In experiments on YF3 (Pnma), the volume is 11.95 Å³/atom (diffraction). orthorhombic yttrium fluoride in Pnma, No. 62 was studied in BLYP, where its atomic volume equals 13.4 Å³ per atom.

When Cs2Hg3S4 (Ibam) is measured, the volume is 29.19 Å³/atom (293 K, diffraction). Within revPBE, Cs<sub>2</sub>Hg<sub>3</sub>S<sub>4</sub> in Ibam, No. 72 is found to have an atomic volume of 34.0 Å³ per atom.

Experiment gives LuPd (Pm-3m) a volume of 19.91 Å³/atom (diffraction). B2 LuPd was studied in MACE-MPA-0 (a learned potential that was trained on PBE), at its own relaxed structure and not DFT's, where its atomic volume equals 20.4 Å³ per atom.

When GaP (F-43m) is measured, the volume is 20.24 Å³/atom (diffraction). gallium phosphide was studied in optB88-vdW, where its atomic volume equals 20.9 Å³ per atom.

In the lab, GdAgGe (P-62m) shows a volume of 20.92 Å³/atom (diffraction). GdAgGe in P-62m was studied in AM05, where its atomic volume equals 20.4 Å³ per atom.

In experiments on Hg7InS6Cl5 (P-1), the volume is 25.02 Å³/atom (293 K, diffraction). Hg<sub>7</sub>InS<sub>6</sub>Cl<sub>5</sub> in P-1, No. 2 was studied in vdW-DF-cx, where its atomic volume equals 25.1 Å³ per atom.

Experimentally, Cr2(SO4)3 (R-3) has a volume of 12.30 Å³/atom (diffraction). Within HSE06 hybrid DFT, chromic sulfate in R-3, No. 148 is found to have an atomic volume of 12.6 Å³ per atom.

When Rb2Cu2TiS4 (P42/mcm) is measured, the volume is 22.95 Å³/atom (153 K, diffraction). Rb<sub>2</sub>Cu<sub>2</sub>TiS<sub>4</sub> in P4<sub>2</sub>/mcm, No. 132 was studied in HSE06+D3, where its atomic volume equals 21.8 Å³ per atom.

When YAsO4 (I41/amd) is measured, the volume is 12.40 Å³/atom (diffraction). zircon-type YAsO4 in I41/amd was studied in RPBE, where its atomic volume equals 13.9 Å³ per atom.

Experiment gives NaNbO3 (Pbcm) a volume of 11.88 Å³/atom (diffraction). P-phase sodium niobate in Pbcm, No. 57 was studied in r2SCAN+D4, where its atomic volume equals 11.8 Å³ per atom.

In the lab, SbF3 (Ama2) shows a volume of 16.76 Å³/atom (diffraction). antimony trifluoride in Ama2, No. 40 was studied in OFR2, where its atomic volume equals 16.0 Å³ per atom.

Experimentally, VSi2 (P6422) has a volume of 12.82 Å³/atom (diffraction). C40 vanadium disilicide in P6<sub>4</sub>22, No. 181 was studied in r2SCAN meta-GGA, where its atomic volume equals 12.5 Å³ per atom.

In experiments on Zr3N4 (I-43d), the volume is 10.94 Å³/atom (diffraction). Within HSE06 hybrid DFT, c-zirconium(IV) nitride in I-43d, No. 220 is found to have an atomic volume of 10.9 Å³ per atom.

Experimentally, BiOI (P4/nmm) has a volume of 24.34 Å³/atom (295 K, diffraction). Within vdW-DF3-opt2, tetragonal BiOI in P4/nmm is found to have an atomic volume of 24.6 Å³ per atom.

Experimentally, LaRhO3 (Pnma) has a volume of 12.43 Å³/atom (294 K, diffraction). Within SCAN, LaRhO3 in Pnma is found to have an atomic volume of 12.5 Å³ per atom.

When LaSe (Fm-3m) is measured, the volume is 27.82 Å³/atom (diffraction). Within BLYP, NaCl-type lanthanum monoselenide is found to have an atomic volume of 30.1 Å³ per atom.

In experiments on In2Te3 (F-43m), the volume is 35.18 Å³/atom (diffraction). Within MACE-MPA-0 (a learned potential that was trained on PBE), at its own relaxed structure and not DFT's, indium(III) telluride in Imm2, No. 44 is found to have an atomic volume of 37.2 Å³ per atom.

In experiments on RbOs2O6 (Fd-3m), the volume is 14.34 Å³/atom (2 K, diffraction). Within revPBE+D3, RbOs<sub>2</sub>O<sub>6</sub> beta-pyrochlore is found to have an atomic volume of 14.7 Å³ per atom.

HfAu in P4/nmm, No. 129 was studied in MS2, where its atomic volume equals 18.7 Å³ per atom.

Experimentally, VMoO5 (P4/n) has a volume of 13.30 Å³/atom (diffraction). Within r2SCAN meta-GGA, VMoO5 in P4/n is found to have an atomic volume of 13.4 Å³ per atom.

Measurements on SrC2 (I4/mmm) find a volume of 19.09 Å³/atom (diffraction). CaC2-type strontium carbide was studied in AM05, where its atomic volume equals 18.8 Å³ per atom.

Experiment gives LiGaS2 (Pna21) a volume of 20.01 Å³/atom (diffraction). Within revPBE+D3, β-NaFeO2-type lithium thiogallate is found to have an atomic volume of 19.2 Å³ per atom.

sigma-Ta2Al in P42/mnm was studied in revPBE+D3, where its atomic volume equals 16.5 Å³ per atom.

When PrAs (Fm-3m) is measured, the volume is 26.96 Å³/atom (diffraction). Within r2SCANh, praseodymium arsenide in Fm-3m, No. 225 is found to have an atomic volume of 28.3 Å³ per atom.